First-principles data

Within r²SCAN, Be2MgSe3 (space group C2) is found to have a calculated band gap of 3.28 eV.

GaLaO3 (space group Cmcm) was studied in HSE, where its calculated band gap equals 4.34 eV. In experiments on GaLaO3 (Pnma), the band gap is 4.4 eV.

Within HSE, As2CdK4 (space group R-3m) is found to have a calculated band gap of 1.24 eV.

Within r²SCAN, AgBa2O6Ta (space group Fm-3m) is found to have a calculated band gap of 0.63 eV.

CoMnS2 (space group I-42d) was studied in HSE, where its calculated band gap equals 2.37 eV.

Pb3WO6 (space group R3) was studied in HSE, where its calculated band gap equals 3.15 eV.

Within r2SCAN+rVV10, BaAgP (space group P63/mmc) is found to have a calculated band gap of 0.39 eV.

Within HSE, AsGe2Li7O10 (space group C2/m) is found to have a calculated band gap of 5.53 eV.

B8MgY (space group Cmmm) was studied in r²SCAN, where its calculated band gap equals 0.00 eV.

Within HSEsol, NaSe2Tl (space group I4/mcm) is found to have a calculated band gap of 1.58 eV.

Br5Cs2CuPd (space group P4/mmm) was studied in r2SCAN+rVV10, where its calculated band gap equals 0.00 eV.

AlNaS2 (space group I-42d) was studied in DD-r2SCANH, where its calculated band gap equals 6.03 eV.

Hf2OsP2Rh (space group P21/m) was studied in r²SCAN, where its calculated band gap equals 0.00 eV.

Ca4O9U2 (space group P3c1) was studied in r²SCAN, where its calculated band gap equals 1.84 eV.

cristobalite-type BO4P was studied in DD-RSH-CAM, where its calculated band gap equals 12.43 eV.

Within HSE, N2NaO6Rb (space group Cm) is found to have a calculated band gap of 4.97 eV.

Within HSE, BaHgSe2 (space group Pa-3) is found to have a calculated band gap of 3.15 eV. When BaHgSe2 (Pmc21) is measured, the band gap is 1.56 eV (optical diffuse reflectance spectroscopy).

OPb (space group Pmn21) was studied in HSE06+D3, where its calculated band gap equals 2.57 eV. Measurements on OPb (phase not stated) find a band gap of 2.8 eV.

Within HSE, AuTe3ThTl (space group Cmcm) is found to have a calculated band gap of 1.54 eV.

Within r²SCAN, SrRu2Al9 (space group P6/mmm) is found to have a calculated band gap of 0.00 eV.

B4Be2Ti5 (space group Imm2) was studied in r²SCAN, where its calculated band gap equals 0.00 eV.

KCaOsO4 (space group P4/nmm) was studied in r²SCAN, where its calculated band gap equals 0.75 eV.

O2Si (space group I-42d) was studied in DD-r2SCANH, where its calculated band gap equals 10.85 eV. In experiments on O2Si (hexagonal, P3121), the band gap is 8.9 eV (direct).

Cl6Fr2ScTl (space group Fm-3m) was studied in HSEsol, where its calculated band gap equals 4.61 eV.